formula, space group, system, functional, theoretical band gap [eV], experiment
PbFCl-type BaBrF, -, -, HSE06, 6.1, optical gap = 7.6 eV (excitation spectrum threshold)
Hf3NbS8, "P-3m1, trigonal", -, HISS+SOC, 0.0, -
CsF4KO2W, "Cm, monoclinic", -1.5% biaxial strain in the (001) plane, RS-DDH, 6.6, -
AsCaFMgO4, "C2/c, monoclinic", -, PBEsol+D3(BJ), 4.3, -
C3Si5, "R3m, rhombohedral", -, HSE06, 0.0, -
Ti2ZnZr3, "P4/mmm, tetragonal", -, HSE06, 0.0, -
HfVW2, "Cmmm, orthorhombic", on the lattice of NbVW2, HSE06, 0.0, -
FLi3O4S, "P-43m, cubic", -, HSE03+SOC, 8.1, -
NbCo2B2, Fmmm, -, HSE06, 0.0, -
Mg2CdO3, P4/nmm, -, WC, 0.9, -
BiS2Sb3Te4, "Pm, monoclinic", -, MGGAC, 0.7, -
GaO3Sc, "R-3c, rhombohedral", -, WC, 3.8, -
Cu2ZnSiS4, Pmn21, +0.75% uniaxial strain along [001], r²SCAN, 1.8, "unstrained Cu2ZnSiS4 (orthorhombic, wurtzite-derived, Pmn21): band gap = 3.25 eV"
ellisite (AsS3Tl3), -, on the lattice of Tl3SbS3, PBE0, 2.4, -
AsGaIn5PSb4, "Cm, monoclinic", "+1% uniaxial strain along [100], other dimensions held", LDA, 0.0, -
27R-CSi, "R3m, rhombohedral", +0.8% biaxial strain in the (0001) plane, LDA, 2.0, "unstrained CSi (6H, P63mc): band gap = 3.02 eV (0 K, indirect)"
Ba2O3Zn, "Immm, orthorhombic", -, HSE06, 2.2, -
AsClSe, "P3m1, trigonal", -, LDA, 0.9, -
HgSe2Zr, "R-3m, rhombohedral", -, HSE06, 0.8, -
K2TlAsI6, R3, -, DSH, 2.3, -
AlBNP, "Pmm2, orthorhombic", -2.4% uniaxial strain along [001], r²SCAN, 0.0, -
ordered Ba0.2Sr0.4Ca0.4O, "C2/m, monoclinic", -, r2SCAN+D3(BJ)-ATM, 3.5, -
CrF5Li2O, "Cm, monoclinic", -, HSE06, 4.3, -
ordered SrScIn0.75Ga0.25, "I4mm, tetragonal", -, optB88-vdW, 0.0, -
K3PS3, "R3m, rhombohedral", -, DD-r2SCANH, 4.7, -
N3Zr4, "R-3m, rhombohedral", -, HSE06, 0.0, -
PtS8SnZr2, "P3m1, trigonal", -, r²SCAN, 0.9, -
HP-Bi2O3, "P31c, trigonal", +1.6% biaxial strain in the (10-10) plane, HSE06, 2.8, Bi2O3 (phase not stated): band gap = 2.8 eV (n-type electrode)
NbRuTa2, "Fm-3m, cubic", -, rev-vdW-DF2, 0.0, -
AsIn4N3, "P3m1, trigonal", -, HSEsol+SOC, 0.0, -
AlInSe3, "Cc, monoclinic", -, GW (G₀W₀@r2SCAN), 2.5, -
InSc, "P4/mmm, tetragonal", -, optPBE-vdW, 0.0, -